DFT results

When CsTiCl3 (cesium titanium trichloride) (space group P63/mmc, No. 194) is calculated with PBE, the lattice constant a is 7.641 Å, the lattice constant c is 5.656 Å, the density is 3.334 g/cm³, the mean distance to the nearest neighbour is 2.750 Å, the shortest distance from Cs to its first shell of neighbours is 3.660 Å and the longest distance from Cs to its first shell of neighbours is 3.822 Å.

When NaFeO2 (sodium ferrite) (space group C2/m, No. 12) (ε_biax = -0.75% in the (001) plane) is calculated with PBE, the lattice constant a is 5.334 Å, the lattice constant b is 2.990 Å, the lattice constant c is 5.679 Å, the density is 4.286 g/cm³, the mean distance to the nearest neighbour is 2.121 Å and the shortest distance from O to its first shell of neighbours is 2.035 Å. Measurements on unstrained NaFeO2 (phase not stated) find a density of 4.05 g/cm³.

When Ge3O8Si (space group Cmmm, No. 65) (ε_biax = +2% in the (001) plane) is calculated with PBEsol, the lattice constant a is 6.286 Å, the lattice constant b is 6.309 Å, the lattice constant c is 5.614 Å, the density is 5.578 g/cm³, the mean distance to the nearest neighbour is 1.836 Å and the shortest distance from Ge to its first shell of neighbours is 1.869 Å.

We ran rev-vdW-DF2 on AlB2GaN4 (space group P3m1, No. 156) and found that its lattice constant a is 2.830 Å, its lattice constant c is 9.731 Å, its density is 4.289 g/cm³ and its mean distance to the nearest neighbour is 1.702 Å.

When Co4Fe3Ni2Si3 (space group P-3m1, No. 164) (ε_biax = -2% in the (0001) plane) is calculated with PBE, the lattice constant a is 3.894 Å, the lattice constant c is 9.979 Å, the density is 7.667 g/cm³, the mean distance to the nearest neighbour is 2.374 Å, the shortest distance from Si to its first shell of neighbours is 2.358 Å and the longest distance from Si to its first shell of neighbours is 2.820 Å.

When HgTe2Zn (space group P3m1, No. 156) (ε_biax = -0.75% in the (0001) plane) is calculated with PBE, the lattice constant a is 4.491 Å, the lattice constant c is 7.505 Å, the density is 6.602 g/cm³, the mean distance to the nearest neighbour is 2.730 Å, the shortest distance from Te to its first shell of neighbours is 2.682 Å and the longest distance from Te to its first shell of neighbours is 2.848 Å.

We ran PBEsol on Si2TiZr (space group Pmc21, No. 26) (under uniaxial strain of +0.5% in the [001] direction) and found that its lattice constant a is 3.694 Å, its lattice constant b is 5.134 Å, its lattice constant c is 6.774 Å, its density is 5.049 g/cm³, its mean distance to the nearest neighbour is 2.529 Å and its shortest distance from Si to its first shell of neighbours is 2.419 Å.

We ran PBE on Ba2O6ScTa (space group Amm2, No. 38) and found that its lattice constant a is 8.393 Å, its lattice constant b is 5.877 Å, its lattice constant c is 5.888 Å, its density is 6.822 g/cm³ and its mean distance to the nearest neighbour is 2.166 Å.

We ran PBEsol on corundum-type In2O3 (space group R-3c) (+2.25% uniaxial strain along [11-20]) and found that its lattice constant a is 5.514 Å, its lattice constant c is 14.45 Å, its density is 7.163 g/cm³, its mean distance to the nearest neighbour is 2.133 Å, its shortest distance from O to its first shell of neighbours is 2.133 Å and its longest distance from O to its first shell of neighbours is 2.282 Å. When unstrained In2O3 (hexagonal, R-3c) is measured, the density is 7.311 g/cm³. When unstrained In2O3 (α, corundum, R-3c) is measured, a = 5.487, c = 14.51 Å.

When As2EuIn2 (space group P63/mmc, No. 194) (under uniaxial strain of -1% in the [1-100] direction) is calculated with PBEsol, the lattice constant a is 4.182 Å, the lattice constant c is 17.57 Å, the density is 6.593 g/cm³, the mean distance to the nearest neighbour is 2.759 Å, the shortest distance from As to its first shell of neighbours is 2.694 Å and the longest distance from As to its first shell of neighbours is 3.028 Å. Measurements on unstrained As2EuIn2 (P63/mmc) find a = 4.207, c = 17.889 Å (90 K, diffraction). Measurements on unstrained As2EuIn2 (hexagonal, P63/mmc) find a density of 6.438 g/cm³ (single crystal, 90 K, calculated from X-ray cell).

We ran r2SCAN on Al2O6SrZr (space group P4/mmm, No. 123) and found that its lattice constant a is 3.683 Å, its lattice constant c is 7.376 Å, its density is 5.456 g/cm³ and its mean distance to the nearest neighbour is 1.979 Å.

We ran PBEsol on BaHf2O6Sr (space group Cmmm, No. 65) and found that its lattice constant a is 8.209 Å, its lattice constant b is 8.253 Å, its lattice constant c is 4.149 Å, its density is 8.009 g/cm³, its mean distance to the nearest neighbour is 2.207 Å and its shortest distance from Ba to its first shell of neighbours is 2.769 Å.